We ran optB88-vdW on WTe2 (space group R3m) and found that its lowest optical phonon at the zone centre (negative if imaginary) is 116.9 cm⁻¹.
We ran PBEsol+D3 on CO2 (space group P6222) and found that its energy relative to the P41212 structure is 264.4 meV/atom.
When NbAlO4 (space group P-4m2) (in the GaNbO4 lattice) is calculated with PBEsol, the mean distance to the nearest neighbour is 1.911 Å and the mean distance from the Al site to its 4 nearest neighbours is 1.916 Å.
When WTaSe4 (space group P-3m1) is calculated with PBE+D3(BJ), the density is 9.134 g/cm³, the mean distance to the nearest neighbour is 2.565 Å, the lattice constant a is 3.353 Å, the lattice constant c is 25.42 Å and the mean distance from the Ta site to its 6 nearest neighbours is 2.581 Å. Experimentally, W0.50Ta0.50Se2 (alloy, CdCl2 type, R-3m) has a density of 8.999 g/cm³ (powder, X-ray density).
When Mo2Nb2Se5S (space group Pm) (biaxial ε_∥ = +1.6%, (001) plane) is calculated with PBE, the density of states within about 0.2 eV of the Fermi level is 0.437 states/eV per atom, the energy relative to the unstrained cell is 2.923 meV/atom and the mean in-plane stress, positive in tension is 1.497 GPa.
When Sn4Fe3Ru (space group R3) is calculated with PBEsol, the volume is 16.0 Å³ per atom.
When AgNa2I3 (space group P-3m1) (+1.6% biaxial (0001) strain at constant perpendicular cell length) is calculated with PBEsol (remark: without LO-TO splitting), the top optical phonon is 175 cm⁻¹.
We ran PBE on a 2D sheet of ZrHf2S6 and found that its ionization potential is 6.33 eV.
We ran PBEsol on W2GaCuO8 (space group C2/c) (biaxial ε_∥ = +1%, (100) plane) and found that its volume is 10.8 Å³ per atom.
When Ge2BiSbTe5 (space group Cm) is calculated with PBE, the lattice constant a is 13.78 Å, the lattice constant b is 6.164 Å, the lattice constant c is 9.729 Å, the density is 6.218 g/cm³, the mean distance to the nearest neighbour is 2.853 Å and the β of the conventional cell is 133.9 °.
We ran PBE+D3(BJ) on Ga4TeSe2S (space group R3m) (+2.4% biaxial strain in the (0001) plane) and found that its calculated band gap is 0.25 eV.
When Mn2LiO3F (space group Pnma) is calculated with r2SCAN, the net moment is 1.14 μB per atom.
When 2H-CuAlO2 (space group P63/mmc) (+1% biaxial strain in the (0001) plane) is calculated with rigid-ion Morse (force field), the volume is 10.0 Å³ per atom. Experiment gives unstrained CuAlO2 (P63/mmc) a volume of 9.99 Å³/atom (diffraction).
We ran PET-OMAD-S (machine-learned potential) on CdMgSTe (space group P3m1) (+3% biaxial (0001) strain at constant perpendicular cell length) (remark: without LO-TO splitting) and found that its top optical phonon is 315 cm⁻¹.
We ran PBE on cubic CsPbBr3 (space group Pm-3m) (at 0.5 GPa) and found that its lattice constant a is 5.959 Å, its density is 4.549 g/cm³, its mean distance to the nearest neighbour is 3.226 Å, its shortest distance from Pb to its first shell of neighbours is 2.980 Å, its longest distance from Pb to its first shell of neighbours is 2.980 Å and its change in volume is -2.494 %. As measured, CsPbBr3 (orthorhombic, Pnma) at ambient pressure has a density of 4.86 g/cm³. As measured, CsPbBr3 (perovskite, Pm-3m) at ambient pressure has a = 5.874 Å (high-temperature form).
When rock-salt PbSe (space group Fm-3m) (starting from the R3m structure) is calculated with r²SCAN+rVV10+SOC, the volume is 28.7 Å³ per atom. In experiments on it, the volume is 28.45 Å³/atom (120 K, diffraction).
When a 2D sheet of SnO (both in-plane lattice constants changed by -0.8%) is calculated with PBEsol (remark: doubtful), the longest distance from Sn to its first shell of neighbours is 2.164 Å.
We ran r²SCAN+D3(BJ) on PtHfTe4 (space group P2/m) (under 1 GPa pressure) and found that its longest distance from Te to its first shell of neighbours is 2.873 Å and its change in volume is -3.415 %.
We ran PET-OMat-S (machine-learned potential) on AlFeLa2O6 (space group P4/mmm) (under 3 GPa pressure) and found that its volume is 11.1 Å³ per atom.
We ran PET-OMat-S (machine-learned potential) on Sn3Ge2Si (space group Cm) and found that its energy of formation is 0.08 eV per atom.
When Co4MnB2Si (space group I4/mcm) is calculated with PBE, the energy of formation is -0.35 eV per atom.
We ran PBE on Al2AgTi (space group R3m) and found that its density is 5.181 g/cm³, its mean distance to the nearest neighbour is 2.817 Å, its lattice constant a is 2.887 Å, its lattice constant c is 27.93 Å and its mean distance from the Ag site to its 12 nearest neighbours is 2.886 Å.
When B2 ScMg is calculated with LDA, the density of states within about 0.2 eV of the Fermi level is 1.268 states/eV per atom and the mean Fermi velocity is 2.889 10⁵ m/s.
When NaH4N3C3O4 (space group P-1) (uniaxially strained by +2% along [001]) is calculated with PBE+D3(BJ), the energy relative to the unstrained cell is 0.830 meV/atom and the uniaxial stress, positive in tension is 1.522 GPa.
We ran PBEsol on cubic GaN (uniaxially strained by +1% along [111]) and found that its lattice constant a is 4.506 Å, its density is 6.078 g/cm³, its mean distance to the nearest neighbour is 1.949 Å, its shortest distance from Ga to its first shell of neighbours is 1.949 Å, its longest distance from Ga to its first shell of neighbours is 1.958 Å and its mean transverse strain is -0.171 %. Measurements on unstrained GaN (3C, F-43m) find a = 4.52 Å (298 K). Measurements on unstrained GaN (zincblende, F-43m) find a density of 6.095 g/cm³.
When Mo2VCsO8 (space group P-3m1) (under 8 GPa pressure) is calculated with PBEsol, the change in volume is -15.73 %.
When B3Al2Sb5 (space group I-4m2) (+1% biaxial (001) strain at constant perpendicular cell length) is calculated with PBE, the mean distance to the nearest neighbour is 2.426 Å, the shortest distance from Al to its first shell of neighbours is 2.637 Å and the longest distance from Al to its first shell of neighbours is 2.637 Å.
We ran MACE-MPA-0 (machine-learned potential) on Sn2CuCdO6 (space group R3) (remark: without LO-TO splitting) and found that its top optical phonon is 552 cm⁻¹.
When LaScAlN3 (space group P3m1) is calculated with r2SCAN, the volume is 12.4 Å³ per atom.
When SnBaF6 (space group R-3) (biaxial ε_∥ = +0.75%, (0001) plane) is calculated with r2SCAN, the mean electron mass is 0.64 electron masses.
We ran PBE+U on Ni2Ga2O5 (space group P63/mmc) and found that its net moment is 0.45 μB per atom.
We ran MACE-MPA-0 (machine-learned potential) on Al3SbAs2 (space group P3m1) (biaxial ε_∥ = -1.5%, (0001) plane) and found that its volume is 24.8 Å³ per atom.